First-principles data

## Ca2 O4 Sn1 (P4₂/ncm, no. 138)
r²SCAN results
dE_g/dP: 61.6 meV/GPa
calculated dE_g/d ln V: -8.16 eV
calculated volume deformation potential of the minimum direct band gap: -7.01 eV
incompressibility K: 132 GPa
expt.: Ca2 O4 Sn1 (orthorhombic Pb2PtO4-type, Pbam): bulk modulus 125 GPa (300 K, high-pressure synchrotron powder XRD)

## T′-Pr₂CuO₄ (I4/mmm, no. 139)
r²SCAN results
remark: 4f levels left out; 4f moments left out
dE_g/dP: 3.6 meV/GPa
calculated dE_g/d ln V: -0.52 eV
calculated volume deformation potential of the minimum direct band gap: -0.15 eV
d ln M/d ln V: 0.11
incompressibility K: 144 GPa
expt.: bulk modulus 160 GPa (powder, 300 K, X-ray diffraction under pressure)

## C11H11BF2O3S (P-1)
r2SCAN+rVV10 results
dE_g/dP: -28.2 meV/GPa
calculated dE_g/d ln V: 0.32 eV
calculated volume deformation potential of the minimum direct band gap: 0.54 eV
incompressibility K: 11.3 GPa

## NbIrCuAl (F-43m)
r²SCAN results
dE_g/dP: -8.5 meV/GPa
calculated dE_g/d ln V: 1.82 eV
incompressibility K: 213 GPa

## Ga3 Ge2 O14 Sb1 Sr3 (P321, no. 150)
r²SCAN results
dE_g/dP: 54.9 meV/GPa
calculated dE_g/d ln V: -5.81 eV
calculated volume deformation potential of the minimum direct band gap: -5.34 eV
incompressibility K: 106 GPa

## NaScAs2O7 (C2)
r²SCAN results
dE_g/dP: 42.6 meV/GPa
calculated dE_g/d ln V: -4.25 eV
calculated volume deformation potential of the minimum direct band gap: -4.53 eV
incompressibility K: 99.6 GPa

## Na3AlS3 (P21/c)
r²SCAN results
dE_g/dP: 147 meV/GPa
calculated dE_g/d ln V: -4.26 eV
calculated volume deformation potential of the minimum direct band gap: -4.73 eV
incompressibility K: 28.9 GPa

## Tb8CoGa3 (P63mc)
r²SCAN results
remark: 4f levels left out; 4f moments left out
dE_g/dP: -14.9 meV/GPa
calculated dE_g/d ln V: 0.82 eV
calculated volume deformation potential of the minimum direct band gap: 0.83 eV
d ln M/d ln V: 9.50
incompressibility K: 55.5 GPa

## C₁₇H₁₄CoN₂O₄ (P-1, no. 2)
r2SCAN+rVV10 results
dE_g/dP: 13.2 meV/GPa
calculated dE_g/d ln V: -0.25 eV
calculated volume deformation potential of the minimum direct band gap: -0.25 eV
d ln M/d ln V: -0.02
incompressibility K: 19.0 GPa

## Cu1 Fe2 O12 P3 (R-3c, no. 167)
r2SCAN+U results
dE_g/dP: 24.5 meV/GPa
calculated dE_g/d ln V: -3.26 eV
calculated volume deformation potential of the minimum direct band gap: -1.76 eV
d ln M/d ln V: -0.08
incompressibility K: 133 GPa

## Ba3 O9 W1 Y2 (Immm, no. 71)
r²SCAN results
dE_g/dP: -29.5 meV/GPa
calculated dE_g/d ln V: 3.90 eV
calculated volume deformation potential of the minimum direct band gap: 3.93 eV
incompressibility K: 132 GPa

## F1 Ga1 O6 P2 (C2/c, no. 15)
r²SCAN results
dE_g/dP: 155 meV/GPa
calculated dE_g/d ln V: -8.75 eV
calculated volume deformation potential of the minimum direct band gap: -5.93 eV
incompressibility K: 56.3 GPa

## Ag3 O8 Pt1 Rh3 (C2/m, no. 12)
r²SCAN results
dE_g/dP: 25.4 meV/GPa
calculated dE_g/d ln V: -3.47 eV
calculated volume deformation potential of the minimum direct band gap: -2.83 eV
incompressibility K: 137 GPa

## ordered Hg₀.₅Cd₀.₅Se (Pmn2₁, no. 31)
r2SCAN+rVV10 results
dE_g/dP: 31.6 meV/GPa
calculated dE_g/d ln V: -1.70 eV
calculated volume deformation potential of the minimum direct band gap: -1.70 eV
incompressibility K: 53.7 GPa

## GeWF6 (R-3)
r2SCAN+U results
dE_g/dP: -51.7 meV/GPa
calculated dE_g/d ln V: 0.86 eV
calculated volume deformation potential of the minimum direct band gap: 0.81 eV
d ln M/d ln V: 0.01
incompressibility K: 16.6 GPa

## F5 O1 Rb2 V1 (I4mm, no. 107)
r²SCAN results
dE_g/dP: 7.7 meV/GPa
calculated dE_g/d ln V: -0.15 eV
calculated volume deformation potential of the minimum direct band gap: -0.24 eV
incompressibility K: 19.9 GPa